| Compound | Symmetry | Case | Theory | Remark | Result | observed |
|---|---|---|---|---|---|---|
| ordered Mg0.5Hg0.5O | Pmmn | - | r2SCANh | doubtful | computed band gap 0.55 eV | - |
| γ′-tetracobalt nitride | - | ε_biax = -1.5% in the (111) plane | SevenNet-0 (machine-learned potential) | - | lowest optical phonon at the zone centre (negative if imaginary) 75.73 cm⁻¹ | - |
| ULi3O4 | I4/mmm | - | r2SCAN | without LO-TO splitting | top optical phonon 603 cm-1 | - |
| SnZn3Se2Te2 | Amm2 | - | PBEsol | - | transverse speed of sound in a polycrystal 1.880 km/s; elastic Debye temperature 209.6 K | - |
| CsHSe | Pm | - | r2SCAN+rVV10 | - | energy of formation -0.87 eV/atom | CsHSe (Pm-3m): formation enthalpy -36.7 kcal/mol (298 K) |
| Cd3AuCa | I4mm | - | LDA | doubtful: it includes the strain energy of another functional's geometry | energy of formation -0.35 eV/atom | - |
| Ag2CoSnS4 | I-42m | -0.8% biaxial strain in the (100) plane | HSE06 | - | lattice constant c 12.05 Å; density 4.724 g/cm³; mean distance to the nearest neighbour 2.406 Å; shortest distance from S to its first shell of neighbours 2.345 Å; longest distance from S to its first shell of neighbours 2.554 Å; strain normal to the (100) plane 1.152 % | - |
| RbSbF6 | R-3 | - | HSE06 | - | computed band gap 8.09 eV | - |
| PbVO2H | P4/mmm | on the lattice of BaVO2H | r2SCAN+SOC | - | net moment 0.39 μB/atom | - |
| ordered Mg0.5Zn0.5Se | I-42d | - | PBEsol | - | energy of formation -0.93 eV/atom | - |
| LaTaO4 | I41/a | - | r2SCAN | - | volume 14.1 Å³/atom | LaTaO4 (Cmc21): volume 13.63 Å³/atom (diffraction) |
| ordered Mg0.75Hg0.25S | P-43m | ε_biax = +3% in the (110) plane | PBEsol+D4 | - | static permittivity 9.0 | - |